Computed values

rhombohedral InGaSe$_3$ in R3m | r2SCAN+D3(BJ) | D$_{calc}$ 5.960 g/cc | mean nearest-neighbour distance 2.616 Å | length of lattice vector a 3.830 Å | lattice parameter c 27.73 Å | avg. 1NN shell distance (Se site) 2.713 Å
C12Cl8AuN5O3 in C2 | rVV10 | D$_{calc}$ 2.396 g/cc | mean nearest-neighbour distance 1.452 Å | length of lattice vector a 27.53 Å | lattice parameter b 10.19 Å | lattice parameter c 3.702 Å | lattice parameter β (conventional cell) 97.63 °
tetragonal VNi$_5$As in P4/mmm | r2SCAN | D$_{calc}$ 8.293 g/cc | mean nearest-neighbour distance 2.399 Å | length of lattice vector a 3.564 Å | lattice parameter c 6.608 Å | average of the 12 shortest interatomic distances from the V site 2.511 Å
rhombohedral ordered Ge$_{0.6}$Sn$_{0.4}$S$_{0.4}$Te$_{0.6}$ in R3m | r2SCAN | D$_{calc}$ 5.560 g/cc | mean nearest-neighbour distance 2.787 Å | length of lattice vector a 4.136 Å | lattice parameter c 54.57 Å | average of the 6 shortest interatomic distances from the Ge site 2.943 Å
orthorhombic HfSi$_2$O$_6$ in C222 | r2SCAN | D$_{calc}$ 3.631 g/cc | mean nearest-neighbour distance 1.649 Å | length of lattice vector a 5.163 Å | lattice parameter b 9.816 Å | lattice parameter c 5.968 Å | average of the 4 shortest interatomic distances from the Hf site 1.929 Å
hexagonal vanadium monoxide in P6$_3$mc | r2SCAN | D$_{calc}$ 5.521 g/cc | mean nearest-neighbour distance 1.907 Å | length of lattice vector a 2.731 Å | lattice parameter c 6.231 Å | min. NN distance for V 1.907 Å [observed: VO (rock-salt, Fm-3m): density 5.758 g/cm³ (287 K)]
orthorhombic Ti$_5$NbIr$_6$ in Immm | r2SCAN | D$_{calc}$ 13.72 g/cc | mean nearest-neighbour distance 2.625 Å | length of lattice vector a 4.185 Å | lattice parameter b 7.023 Å | lattice parameter c 12.24 Å | average of the 13 shortest interatomic distances from the Ir site 2.819 Å
ScNi2B2C in I4/mmm | PBEsol | D$_{calc}$ 5.492 g/cc | mean nearest-neighbour distance 1.814 Å | length of lattice vector a 3.348 Å | lattice parameter c 10.57 Å | average of the 4 shortest interatomic distances from the Sc site 2.367 Å [observed: a = 3.37, c = 10.703 Å (powder)]
FrK2AgAu2Sb2 in C2/m | r2SCAN | D$_{calc}$ 6.591 g/cc | mean nearest-neighbour distance 3.077 Å | length of lattice vector a 10.85 Å | lattice parameter b 6.510 Å | lattice parameter c 8.227 Å | lattice parameter β (conventional cell) 114.9 °
selenospinel CuRh$_2$Se$_4$, (100) biaxial strain, ε = -2.25% | r2SCAN | D$_{calc}$ 7.236 g/cc | mean nearest-neighbour distance 2.399 Å | shortest Rh–neighbor distance in the first coordination shell 2.467 Å | d$_{max}$ from Rh to its first coordination shell 2.482 Å | strain perpendicular to the (100) plane 2.726 %
hexagonal CaAl$_2$Bi$_2$ in P6$_3$/mmc | r2SCAN | D$_{calc}$ 5.591 g/cc | mean nearest-neighbour distance 2.804 Å | length of lattice vector a 4.407 Å | lattice parameter c 18.08 Å | average of the 4 shortest interatomic distances from the Al site 2.740 Å
In5AlP5As in P3m1 | r2SCAN | D$_{calc}$ 4.555 g/cc | mean nearest-neighbour distance 2.514 Å | length of lattice vector a 4.145 Å | lattice parameter c 20.35 Å | average of the 4 shortest interatomic distances from the As site 2.599 Å